MACE-MPA-0 (machine-learned potential) predicts that Zr3Cu2 intermetallic [I4/mmm] (at 4 GPa) has a volume of 18 Å³ per atom. vdW-DF2 predicts that SnMgSe2 [P63mc] has a volume of 32 Å³ per atom. DFT-r2SCAN gives Sr2PdPtCd6 [Amm2] a volume of 25 Å³ per atom. DFT-r2SCAN gives MnSTe [F-43m] a volume of 19 Å³ per atom. DFT-PBEsol gives CuBOSe [Cc] a volume of 13 Å³ per atom. DFT-PBEsol gives Cr8Al3C [P422] a volume of 12 Å³ per atom. SCAN+rVV10 predicts that monoclinic SiAs [C2/m] has a volume of 23 Å³ per atom. HISS predicts that VMoN (vanadium molybdenum nitride) [P4/nmm] has a volume of 11 Å³ per atom. vdW-DF3-opt1 predicts that Y6P3Te2S [C2/m] has a volume of 24 Å³ per atom. PET-OMAD-S (machine-learned potential) predicts that Mg4Cu4Sn3Sb [P-43m] has a volume of 19 Å³ per atom. PET-MAD-S 1.6+D3(BJ) (machine-learned potential) gives MgB2F8 [C2/m] a volume of 11 Å³ per atom. Stillinger-Weber (force field) gives Zn7S2Se3Te2 [R3m] a volume of 24 Å³ per atom. DFT (LDA) predicts that Co2AgSn4 [R-3m] has a volume of 19 Å³ per atom. In experiments on unstrained YNi2Si2 (I4/mmm), the volume is 14.97 Å³/atom (diffraction). DFT-HSE06 gives YNi2Si2 (yttrium nickel silicide) [I4/mmm] (-1% biaxial strain in the (110) plane) a volume of 15 Å³ per atom. MACE-MPA-0+D3(BJ) (machine-learned potential) gives CdScInO4 [Imma] a volume of 14 Å³ per atom. Experiment gives CuSbS2 (Pnma) at ambient pressure a volume of 20.69 Å³/atom (diffraction). DFT-PBEsol predicts that chalcostibite CuSbS2 [Pnma] (at 4 GPa) has a volume of 19 Å³ per atom. DFT-r2SCAN gives SrCaAu2P2 [Imm2] a volume of 22 Å³ per atom. DFT-r2SCAN predicts that K3ZnF6 (potassium zinc fluoride) [P-1] has a volume of 16 Å³ per atom. SCAN+rVV10 gives CuAl3 [Pm-3m] a volume of 15 Å³ per atom. DFT-r2SCAN gives ordered In0.8Ga0.2Sb [R3m] a volume of 34 Å³ per atom. DFT-r2SCAN gives Ag3AuCu2Sn2 intermetallic [Amm2] a volume of 17 Å³ per atom. As measured, AgInO2 (R-3m) has a volume of 14.63 Å³/atom (diffraction). DFT-PBEsol gives delafossite AgInO2 a volume of 15 Å³ per atom. PET-OMat-S (machine-learned potential) predicts that B2Al2NAs2P [P1] has a volume of 14 Å³ per atom. DFT-r2SCAN predicts that Si5C [I-4m2] has a volume of 16 Å³ per atom. MACE-MPA-0 (machine-learned potential) predicts that BaSrCu4O6 (barium strontium copper oxide) [C2/m] has a volume of 15 Å³ per atom. HISS predicts that MgAgNiAl intermetallic [F-43m] has a volume of 15 Å³ per atom. DFT (LDA) gives ScTiZn intermetallic [P4/nmm] a volume of 17 Å³ per atom. DFT-PBEsol gives MnPt5 intermetallic [P2/m] a volume of 15 Å³ per atom. As measured, unstrained SiO2 (P3121) has a volume of 12.56 Å³/atom (diffraction). PET-MAD-S 1.6+D3(BJ) (machine-learned potential) predicts that β-cristobalite SiO2 [I-42d] (-2% uniaxial strain along [110]) has a volume of 14 Å³ per atom. vdW-DF gives HfAg2In intermetallic [P2/m] a volume of 21 Å³ per atom. HSE06+D3(BJ) predicts that ZrSe5 (zirconium selenide) [Cmcm] (-2.4% uniaxial strain along [001]) has a volume of 24 Å³ per atom. rev-vdW-DF2 predicts that ZrRu2Sn [Fm-3m] (+1% biaxial strain in the (001) plane) has a volume of 17 Å³ per atom.